Simulation summary

formula; symmetry; functional; remark; calculated energy gap [eV]; lab value
Rb2SmTbO4; P2/m; HSE06; 4f levels left out; 4.9; -
NaBa2ReN4; P21/m; HSE06; -; 3.2; -
Ba3YSb3; C2/c; HSE06; -; 0.7; -
CdGa2Po4; I-4; r2SCAN+rVV10; -; 0.5; -
KNa2YCl6; R3; HSE06; -; 6.8; -
K3CaHP2O8; C2/m; GW (G₀W₀@r2SCAN); -; 8.5; -
HgSb2S4; C2/m; r2SCAN+rVV10; -; 1.3; -
CaBiAlO4; Cmcm; HSE06; -; 2.9; -
Na3CeF7; Cm; HSE06; -; 5.1; -
indium monotelluride-I; -; HSE06; -; 0.1; band gap 0.22 eV (polycrystal, optical absorption)
lead hexachloroplatinate; R-3m; r2SCAN+rVV10; -; 1.6; -
NiPt9Cu2; P4/mmm; r2SCAN; -; 0.0; -
LiSrScCl6; P-31c; HSE06; -; 5.6; -
Tb6PuO12; R-3; HSE06; 4f levels left out; 2.7; -
CsRbNbCl6; P-31c; HSE06; -; 1.6; -
TiGeAs; P4/nmm; r2SCAN; -; 0.0; -